With mBJ, we obtain for Rb$_2$MnF$_4$ (dirubidium manganese tetrafluoride) in Fmmm, no. 69 a largest single-site spin moment (m$_{max}$) of 4.613 μB. Calculations on MnHg$_3$Se$_4$ in P$\bar{4}$3m, no. 215 (collinear AFM, moments changing sign from one (111) plane to the next) with HSE06 hybrid DFT yield a largest single-site spin moment (m$_{max}$) of 4.435 μB. Calculations on SnVF5 in Immm (spins ferromagnetic) with LDA+U yield a largest single-site spin moment (m$_{max}$) of 1.840 μB. With PBEsol+U, we obtain for Ag$_2$MnSeO$_6$ in R3, no. 146 (parallel (FM) spin order) a largest single-site spin moment (m$_{max}$) of 2.605 μB. With DFT (PBEsol), we obtain for LiLa$_2$RuO$_6$ in C2/m, no. 12 a largest single-site spin moment (m$_{max}$) of 1.878 μB. Measurements on LiLa2RuO6 (P21/c) find an ordered moment of 2.2 μB (powder, for Ru, neutron diffraction). With HSE06 hybrid DFT, we obtain for Tl2NiSnTe4 in I-42m a largest single-site spin moment (m$_{max}$) of 1.380 μB. Calculations on LaFeO3 in R-3c (spins up-down-up-down) with DFT-LDA (remark: doubtful) yield a largest single-site spin moment (m$_{max}$) of 3.317 μB and an energy relative to the FM-initialized state of 322.6 meV per Fe atom. In the lab, LaFeO3 (Pnma) shows an ordered moment of 4.6 μB (for Fe). With WC, we obtain for VTe in Cmcm a largest single-site spin moment (m$_{max}$) of 1.880 μB. With HSE06 hybrid DFT, we obtain for Ag$_2$MnGaSe$_4$ in Aem2, no. 39 a largest single-site spin moment (m$_{max}$) of 4.332 μB. Calculations on K2CrSi3O9 in P1 with r2SCAN meta-GGA yield a largest single-site spin moment (m$_{max}$) of 2.080 μB. Calculations on NbVI$_6$ in P$\bar{3}$1m, no. 162 with r2SCAN+D3(BJ) yield a largest single-site spin moment (m$_{max}$) of 2.467 μB. Calculations on Ba$_3$IrO$_6$ in C2/m, no. 12 ((010) in-plane biaxial strain of -1.2%) with HSE06 hybrid DFT yield a largest single-site spin moment (m$_{max}$) of 1.718 μB, a strain energy of 2.548 meV/atom and an average in-plane normal stress (+ tensile, − compressive) of -1.997 GPa.